Within r2SCAN meta-GGA, the (100) face of Cs₂PbF₂Cl₂ in I4/mmm (9.7 Å film) is found to have a VBM depth below vacuum of 5.6 eV.

SnPb₃F₁₂ in P4/mmm was studied in r2SCAN meta-GGA, where its computed band-gap energy equals 2.3 eV.

Within HSE06 hybrid DFT, the (010) face of In₂Ga₂N₃As in Cm (3.4 Å film) is found to have a VBM depth below vacuum of 5.9 eV.

Within r2SCAN+D3(BJ)-ATM, Ti₂SnO₆ in P3̄1m is found to have a reciprocal of the direction-averaged inverse hole effective mass of 1.358 m_e.

Within DFT (PBEsol), V_Y⁰ in YB₂C₂ in P4/mbm (40-atom cell) is found to have an electronic DOS in a window of about ±0.4 eV centered on the Fermi energy of 0.127 states/eV per atom.

V_Si⁰ (site 2 of 5) in SnSi₅N₈ in Pm (28-atom cell, from the pure elements) was studied in DFT (PBEsol), where its defect formation enthalpy ΔH_f equals 7.2 eV.

S_N in LaHfNO₂ in I2₁2₁2₁ (1 in 6) was studied in r2SCAN+D3(BJ)-ATM, where its computed largest gap near E_F equals 2.731 eV and its computed energy separation between the highest filled and lowest empty states equals 0.000 eV. When undoped LaHfNO2 (Pnma) is measured, the band gap is 3.35 eV.

Within HISS+SOC, Hf₄TiZn₅ in P4/mmm is found to have a computed band-gap energy of 0.0 eV.

Within r2SCAN meta-GGA, Se_Pb in tetragonal perovskite lead titanium oxide (1 in 6) is found to have a lattice parameter along the a axis of 3.919 Å, a c lattice constant of 4.246 Å, a mean dopant–neighbour distance over the 8 closest atoms of 2.519 Å and a change in average atomic volume of 0.047 %.

Within DFT-LDA, Br_S (site 1 of 3) in LiBa₂GaS₄ in P2₁/m (1 in 16) is found to have a net spin magnetisation per cell of 0.999 μ_B and a largest local magnetic moment (spin contribution) of 0.249 μ_B.

V_Mg⁰ in MgHgS₂ in I4̄2d (40-atom cell) was studied in DD-r2SCANH, where its computed energy separation between the highest filled and lowest empty states equals 0.000 eV.

Within N12, Ag3Cu4 in Fmmm (remark: doubtful) is found to have an electronic DOS in a window of about ±0.4 eV centered on the Fermi energy of 0.295 states/eV per atom.

K_La in BaLaAl₂O₆ in Fm3̄m (1 in 4) was studied in HSE06 hybrid DFT (remark: doubtful: the average over energy may be far from the value at the Fermi level itself, and can even change the other way), where its electronic DOS in a window of about ±0.4 eV centered on the Fermi energy equals 0.627 states/eV per atom.

Within HSE06 hybrid DFT, Oᵢ⁰ in CaPt₃B in P6̄m2 (30-atom cell) is found to have an electronic DOS in a window of about ±0.4 eV centered on the Fermi energy of 0.216 states/eV per atom.

Within DFT-LDA, lead sesquioxide in P2₁/c is found to have a computed band-gap energy of 1.1 eV.

Within r2SCAN+D4, V_Sr⁰ in BaSrSi in F4̄3m (24-atom cell) is found to have a computed largest gap near E_F of 0.210 eV and a computed energy separation between the highest filled and lowest empty states of 0.000 eV.